- Sr$_3$CdF$_8$ (Pm$\bar{3}$m), using the Ca$_3$CdF$_8$ cell parameters: HSE06@PBE calculated smallest valence-to-conduction band gap at the same k-point 7.626 eV
- Sn$_2$GeSiO$_8$ (I$\bar{4}$), +0.8% (110) biaxial strain: DFT-PBEsol calculated smallest valence-to-conduction band gap at the same k-point 1.529 eV
- Y$_2$TaNbO$_8$ (C2), uniaxial strain ε = +1.2% along [100]: DFT-PBEsol strain energy per atom 0.891 meV atom⁻¹, σ (uniaxial, tension positive) 2.102 GPa
- YAlO3 (Imma), +2% biaxial strain in the (001) plane, other dimensions held: DFT (LDA) hole effective mass (harmonic mean over directions) 1.058 m₀
- TlSe-type TlInS2 (I4/mcm): DFT-HSE06 calculated smallest valence-to-conduction band gap at the same k-point 1.490 eV; vs expt.: TlInS2 (monoclinic layered, C2/c): smallest direct gap = 2.28 eV (300 K, optical measurements)
- Pb$_2$HfZrO$_6$ (R3m): DFT-PBEsol bulk modulus B 138 GPa
- rock-salt zirconium nitride (Fm$\bar{3}$m), ε = +3% along [111], all other strain components zero: PET-OMat-S (machine-learned potential) strain energy per atom 12.26 meV atom⁻¹, σ (uniaxial, tension positive) 10.67 GPa
- FeTaS$_4$ (Cmmm), +0.5% (001) biaxial strain: DFT-PBE cell length a 7.908 angstrom, cell length b 8.205 angstrom, c lattice constant 3.407 angstrom, ρ$_{calc}$ 5.484 g/cm^3, average nearest-neighbor distance 2.320 angstrom, shortest S nearest-neighbour distance 2.245 angstrom
- ε-tantalum nitride (P$\bar{6}$2m), uniaxial strain ε = +1.6% along [0001]: DFT-PBEsol average strain perpendicular to the loading direction -0.353 %
- B3 beryllium sulfide, uniaxial strain ε = -1% along [001]: DFT-PBE hole effective mass (harmonic mean over directions) 0.461 m₀, strain energy per atom 0.563 meV atom⁻¹, σ (uniaxial, tension positive) -1.216 GPa
- LaPd$_2$Si$_3$ (P6/mmm): DFT-r2SCAN calculated VBM–CBM gap 0.00 eV
- BaSrSn2S6 (P-6m2): DFT-PBEsol mean atomic volume 24.8 A^3/atom
- molybdenum tetraboride (Immm): DFT-PBEsol mean atomic volume 8.4 A^3/atom
- BaSrRu2O6 (Imm2): SevenNet-l3i5 (machine-learned potential) mean atomic volume 13.1 A^3/atom
- TiTaN$_2$ (P$\bar{6}$m2), at a pressure of 4 GPa: DFT-r2SCAN mean atomic volume 9.9 A^3/atom
- Ba3Mg2Bi3 (P-4m2), at 4.5 GPa: DFT-PBE (remark: doubtful: the average over energy may be far from the value at the Fermi level itself, and can even change the other way) DOS within ~0.2 eV of E$_F$ 0.348 states/eV per atom
- PtCu$_2$ (I4/mmm): DFT-PBE (remark: doubtful: it includes the strain energy of another functional's geometry) formation energy -0.09 eV/atom
- ZnTiCO (R3m), +1% (10$\bar{1}$0) biaxial strain: DFT-PBE strain along the (10$\bar{1}$0) plane normal -0.939 %
- Y2PTe2Se (P-3m1): MACE-MPA-0 (machine-learned potential) formation energy -0.84 eV/atom
- Cu$_3$Co (Imm2): WC magnetic moment 0.35 μB per atom
- LaMnAu$_2$ (P4/mmm): DFT-PBEsol cell length a 3.332 angstrom, c lattice constant 7.226 angstrom, ρ$_{calc}$ 12.17 g/cm^3, average nearest-neighbor distance 2.871 angstrom, shortest Mn nearest-neighbour distance 2.760 angstrom, d$_{max}$ from Mn to its first coordination shell 2.760 angstrom
- ZnCd$_3$S$_4$ (Amm2), Imm2 ordering: DFT-PBE mean atomic volume 24.5 A^3/atom
- WMoSi$_4$ (C2/m), +2% (001) biaxial strain, out-of-plane dimension fixed: DFT-PBEsol DOS within ~0.2 eV of E$_F$ 0.100 states/eV per atom, strain energy per atom 17.77 meV atom⁻¹, average in-plane stress (σ$_{xx}$ + σ$_{yy}$)/2 (tensile > 0) 10.53 GPa
- WReSe$_4$ (P$\bar{6}$m2): HSEsol calculated VBM–CBM gap 0.00 eV